Calculated properties

Zr2N2O in P21/m, -3% biaxial strain in the (001) plane
functional: PBE
lowest zone-centre optic mode frequency (negative when imaginary): -125.5 cm-1

Sr<sub>2</sub>HfPbO<sub>6</sub> in I4/m, #87
functional: MACE-MPA-0 (machine-learned potential)
mean atomic volume: 14.5 Å^3/atom

InGaPSb in Pmm2, #25
functional: PET-MAD-S 1.6 (machine-learned potential)
mean atomic volume: 27.1 Å^3/atom

Pt<sub>4</sub>S<sub>3</sub>Se<sub>5</sub> in P3m1, #156, +2.4% biaxial strain in the (0001) plane
functional: LDA
DOS near E<sub>F</sub> (about ±0.4 eV): 0.259 states/eV per atom

MgAl in Fd-3m
functional: PBEsol
mean atomic volume: 19.0 Å^3/atom

CdZnSnO<sub>4</sub> in Pmma, #51
functional: PBEsol
longest Sn bond length in the first coordination shell: 2.149 Å

PbTiO<sub>3</sub> in Amm2, #38, +0.75% biaxial strain in the (001) plane
functional: PBE
lowest zone-centre optic mode frequency (negative when imaginary): 48.51 cm-1

YAgO<sub>2</sub> in P6<sub>3</sub>/mmc, #194, +1.2% biaxial strain in the (0001) plane
functional: PBE
mean atomic volume: 17.1 Å^3/atom

Cd<sub>2</sub>Mg<sub>2</sub>S<sub>3</sub>Te in P3m1, #156
functional: PBE
electron effective mass m*: 0.14 m₀

CuAu-I ordered GaInAs2 in P-4m2, -1% biaxial strain in the (001) plane
functional: PET-OMat-S (machine-learned potential)
remark: without LO-TO splitting
highest-frequency Γ mode without LO–TO splitting: 233 cm-1

zinc-blende AlP in F-43m, +1.5% uniaxial strain along [001]
functional: GW (G0W0 from PBE)
theoretical minimum direct band gap: 4.246 eV
observed: unstrained AlP (zincblende, F-43m): smallest direct gap = 3.62 eV (300 K, excitonic gap, photoluminescence)

TiFe<sub>2</sub> in C2/m, #12
functional: PET-OMat-S (machine-learned potential)
remark: not the ground state
bulk modulus B: 143 GPa
observed: TiFe2 (P63/mmc): bulk modulus = 193 GPa (powder, energy-dispersive XRD in diamond anvil cell)